With HLE16, we obtain for KTlTeSe4 (Cm) a calculated minimum direct energy gap of 1.350 eV.

Calculations on CdHg2Zn3Se6 (P3m1) with DFT-HSE06 yield a calculated minimum direct energy gap of 0.718 eV.

Calculations on ordered Sn0.5Ge0.5Se2 (C2) (-2% [100] uniaxial strain) with DFT-HSE06 yield a calculated minimum direct energy gap of 2.439 eV, a total energy per atom referenced to zero strain of 0.532 meV atom⁻¹ and a uniaxial normal stress (compression negative) of -0.262 GPa.

With DFT-PBEsol, we obtain for Zn3Cd2In2S8 (F222) (-1.2% biaxial strain in the (001) plane) a calculated minimum direct energy gap of 1.265 eV.

Calculations on CuNbO3 (R-3) (on the lattice of CuVO3) with mTASK yield a calculated minimum direct energy gap of 1.450 eV. When unstrained CuNbO3 (C2/m) is measured, the smallest direct gap is 2.09 eV (powder, diffuse reflectance).

Calculations on Sr2CdSb2 (Cmc2_1) (-1% [001] uniaxial strain) with DFT-HSE06 yield a calculated minimum direct energy gap of 1.275 eV, a total energy per atom referenced to zero strain of 0.269 meV atom⁻¹ and a uniaxial normal stress (compression negative) of -0.249 GPa.

Calculations on ordered GaSe0.75S0.25 (P6_3mc) (+2.4% biaxial strain in (0001), no Poisson relaxation) with DD-r²SCANH yield a calculated minimum direct energy gap of 1.852 eV.

With vdW-DF, we obtain for Ca2BiSbO6 (R-3) a calculated minimum direct energy gap of 2.264 eV.

Calculations on ordered GaP0.2As0.8 (I-4m2) with GW (G₀W₀@HSE06) yield a calculated minimum direct energy gap of 1.877 eV. In the lab, GaP0.2As0.8 (alloy, F-43m) shows a band gap of 1.67 eV (polycrystal, 1e+17 carriers per cm³, 300 K, direct, electroreflectance).

Calculations on red lead (Pbam) with DD-r²SCANH yield a calculated minimum direct energy gap of 2.972 eV.

With DFT-HSE06, we obtain for ordered Mg0.4Hg0.4Zn0.2Se (R3m) a calculated minimum direct energy gap of 1.169 eV.

With DFT (LDA), we obtain for ordered Ga0.5Al0.5BP2 (Amm2) (constrained to the GaAlB2As4 lattice) a calculated minimum direct energy gap of 0.827 eV.

With vdW-DF3-opt1, we obtain for wurtzite-derived Mg2SbN3 a calculated minimum direct energy gap of 1.426 eV.

Calculations on SrZrN2 (R-3m) (+2.4% biaxial strain in the (0001) plane) with GLLB-SC yield a calculated minimum direct energy gap of 2.206 eV.

Calculations on ordered MgSe0.125S0.125Te0.75 (Pm) (+2% [010] uniaxial strain) with HISS yield a calculated minimum direct energy gap of 3.672 eV, a total energy per atom referenced to zero strain of 1.550 meV atom⁻¹ and a uniaxial normal stress (compression negative) of 0.796 GPa.

Calculations on CsRbLi4BiSb (Pmm2) with GW (G₀W₀@HSE06) yield a calculated minimum direct energy gap of 1.506 eV.

Calculations on Sn2HfO4 (P4_2/mbc) with DFT-PBEsol yield a calculated minimum direct energy gap of 1.816 eV.

With PBEsol+SOC, we obtain for zinc-blende magnesium telluride a calculated minimum direct energy gap of 2.037 eV. Experimentally, it has a band gap of 3.5 eV (quoted in the Experimental column of Table 1).

With HISS, we obtain for ordered Ga0.5Al0.5As (Cm) a calculated minimum direct energy gap of 2.082 eV.

With DD-r²SCANH, we obtain for InAlMo2O8 (P-3m1) (+0.5% biaxial strain in the (0001) plane) a calculated minimum direct energy gap of 5.246 eV.

Calculations on ScGa2AlN4 (P-4m2) (-2% biaxial strain in the (110) plane) with DFT (LDA) yield a calculated minimum direct energy gap of 2.613 eV.

With DFT (LDA), we obtain for GaAl2P3 (P3m1) (+3% uniaxial deformation along [0001], cell otherwise fixed) a calculated minimum direct energy gap of 1.946 eV.

Calculations on Rb2PbZnF6 (Fm-3m) (7.5 GPa) with BLYP yield a calculated minimum direct energy gap of 4.888 eV.

With DFT-HSE06, we obtain for zinc-blende boron phosphide (-2% [110] uniaxial strain) a calculated minimum direct energy gap of 4.011 eV. Measurements on BP (F-43m) find a smallest direct gap of 4.25 eV (film, photo- and electroreflectance).